Within DFT-PBEsol, monoclinic NaAgF2 in P21/m, monoclinic (remark: without LO-TO splitting) is found to have a highest-frequency Γ mode without LO–TO splitting of 297 cm⁻¹.
Within DFT-PBEsol, trigonal BaZrWO6 in P312, trigonal (remark: without LO-TO splitting) is found to have a highest-frequency Γ mode without LO–TO splitting of 774 cm⁻¹.
Within vdW-DF3-opt2, Li2BaCaAs2 in P-3m1 (remark: without LO-TO splitting) is found to have a highest-frequency Γ mode without LO–TO splitting of 392 cm⁻¹.
tetragonal BaAu2O2 in I41/amd, tetragonal was studied in MACE-MPA-0 (machine-learned potential) (remark: without LO-TO splitting), where its highest-frequency Γ mode without LO–TO splitting equals 498 cm⁻¹.
Within DFT-r2SCAN, wurtzite AlN in P63mc (-2.25% biaxial strain in the (11-20) plane) (remark: without LO-TO splitting) is found to have a highest-frequency Γ mode without LO–TO splitting of 766 cm⁻¹. Experiment gives AlN (F-43m) a highest zone-centre phonon of 646 cm⁻¹ (film, infrared spectroscopic ellipsometry).
Nb4Pt in R-3m was studied in DFT-PBEsol (remark: without LO-TO splitting), where its highest-frequency Γ mode without LO–TO splitting equals 231 cm⁻¹.
Within PET-OMAD-S+D3(BJ) (machine-learned potential), zinc-blende InSb in F-43m (+2% uniaxial strain along [110]) (remark: without LO-TO splitting) is found to have a highest-frequency Γ mode without LO–TO splitting of 183 cm⁻¹. As measured, unstrained InSb (zincblende, F-43m) has a highest zone-centre phonon of 179.6 cm⁻¹ (300 K, polarized micro-Raman).
Within PET-OMat-S (machine-learned potential), tetragonal InBi in P4/nmm, tetragonal (remark: without LO-TO splitting) is found to have a highest-frequency Γ mode without LO–TO splitting of 129 cm⁻¹.
Within DFT-r2SCAN, zinc-blende GaSb in F-43m (+1.2% shear strain between [001] and [110]) (remark: without LO-TO splitting) is found to have a highest-frequency Γ mode without LO–TO splitting of 225 cm⁻¹. As measured, GaSb (F-43m) has a highest zone-centre phonon of 226 cm⁻¹ (by Raman scattering, on a bulk sample).
monoclinic MgPbSn2Te4 in P2/m, monoclinic ((001) plane strained biaxially by +4.5%) was studied in DFT-PBEsol (remark: without LO-TO splitting), where its highest-frequency Γ mode without LO–TO splitting equals 153 cm⁻¹.
Within r2SCAN+D3(BJ), HgGaBr4 in P-1 (remark: without LO-TO splitting) is found to have a highest-frequency Γ mode without LO–TO splitting of 295 cm⁻¹.
Within AM05, cubic ZnNi2Ga in Fm-3m, cubic (remark: without LO-TO splitting) is found to have a highest-frequency Γ mode without LO–TO splitting of 240 cm⁻¹.
CoAg3C6P6 in P-31m was studied in DFT-r2SCAN (remark: without LO-TO splitting), where its highest-frequency Γ mode without LO–TO splitting equals 1343 cm⁻¹.
trigonal Fe2Co in P-3m1, trigonal was studied in DFT-r2SCAN (remark: without LO-TO splitting), where its highest-frequency Γ mode without LO–TO splitting equals 305 cm⁻¹.
monoclinic NiPtPd8Bi2 in C2/m, monoclinic (at p = 6 GPa) was studied in PET-MAD-S 1.6 (machine-learned potential) (remark: without LO-TO splitting), where its highest-frequency Γ mode without LO–TO splitting equals 206 cm⁻¹.
Ti2Mo2C3 in C2/m was studied in DFT-PBEsol (remark: without LO-TO splitting), where its highest-frequency Γ mode without LO–TO splitting equals 732 cm⁻¹.